Calculated properties

body-centered tetragonal indium by PBE+D4 → volume per atom 26 Å³ per atom; vs experiment: volume = 25.49 Å³/atom (diffraction)
Ni$_4$Cu$_5$Sn$_3$ in P3m1 by DFT-PBEsol → E$_{form}$ -0.1 eV atom⁻¹
hcp Ta in P63/mmc by revPBE (remark: doubtful: it includes the strain energy of another functional's geometry) → energy relative to the P42/mnm phase 279.1 meV/atom
ordered Zr$_{0.75}$Hf$_{0.25}$O$_2$ in P$\bar{4}$3m by GW (G0W0@PBEsol) → computed E$_g$ 5.7 eV
Al$_3$PAs$_2$ in P3m1, -0.5% (0001) biaxial strain by PET-MAD-S 1.6 (machine-learned potential) → volume per atom 22 Å³ per atom
MgAgN in Pnma, -1.6% uniaxial strain along [100] by DFT-PBE → N(E) within ~0.4 eV of E$_F$ 0.156 states/eV per atom
bismuth telluroiodide (BiTeI), 2D sheet by HSE06@PBE (remark: doubtful) → ionization potential (IP) 6.0 eV
4H-silicon carbide, [1$\bar{1}$00] axis strained by +2.4%, remaining dimensions unchanged by GW (G0W0@PBE) → computed smallest direct gap 4.194 eV; vs experiment: unstrained SiC (3C, F-43m): smallest direct gap = 6.0 eV (298 K)
beta-InSe in P63/mmc by PBE+D3(BJ) → second-order elastic constant C$_{13}$ 12.67 GPa, second-order elastic constant C$_{33}$ 39.28 GPa, second-order elastic constant C$_{44}$ 9.04 GPa, Poisson's ratio (Hill) 0.276
Zn$_4$As$_2$Se in P$\bar{6}$m2 by rVV10 (remark: doubtful: it includes the strain energy of another functional's geometry) → E$_{form}$ -0.2 eV atom⁻¹
Co$_3$Cu$_2$ in Immm, ε_[100] = +0.8%, uniaxial by DFT (LDA) → N(E) within ~0.2 eV of E$_F$ 1.062 states/eV per atom, electron spin polarization in an energy window around E$_F$ -65.66 %, max. atomic spin moment m$_s$ 1.456 μB, energy relative to the unstrained structure 0.417 meV/atom, stress along the uniaxial loading direction (positive for tension) 1.923 GPa
ordered SnS$_{0.5}$Te$_{0.5}$ in P4/mmm by optB88-vdW → computed E$_g$ 0.0 eV